{"compound": "intermetallic SrMg2PtIn", "space_group": "I4mm", "system": "neutral In_Pt defect, 25-atom cell, μ_i = μ_i(pure element)", "method": "WC", "remark": "doubtful: it includes the strain energy of another functional's geometry", "defect formation energy [eV]": 1.21}
{"compound": "HgNO3I", "space_group": "Pnma", "system": "sheet, thickness of 2 layers", "method": "r2SCAN", "harmonic mean of the directional hole effective masses [mₑ]": 3.777}
{"compound": "SbAuF6", "space_group": "P-1", "system": "O_F defect (site 2 of 3), substituted fraction x = 1/24", "method": "MS-B86bl", "total magnetization of the cell [μB]": 1, "highest spin magnetic moment among all atomic sites [μB]": 0.281}
{"compound": "cadmium sulfide CdS", "space_group": "P4_2/mnm", "method": "GW (G0W0@r2SCAN)", "calculated minimum direct energy gap [eV]": 2.339, "observed": "CdS (P63mc): band gap 2.58 eV (at 1.3 K)"}
{"compound": "Ta2WMoP4", "space_group": "P-6m2", "system": "neutral H interstitial, 32-atom cell", "method": "OFR2", "average DOS within approximately ±0.4 eV of the Fermi level [states/eV per atom]": 0.423}
{"compound": "Zr2TaGe6", "space_group": "C222", "system": "(001) surface, 20.8 Å film", "method": "r2SCAN", "work function [eV]": 3.66}
{"compound": "potassium tantalum tin oxide K2TaSnO6", "space_group": "Fm-3m", "method": "r2SCAN", "lattice parameter a [angstrom]": 8.078}
{"compound": "SnGeSi10", "space_group": "Pmm2", "method": "OFR2", "calculated largest energy gap near the Fermi level [eV]": 0.372, "calculated energy gap between occupied and unoccupied states [eV]": 0.372}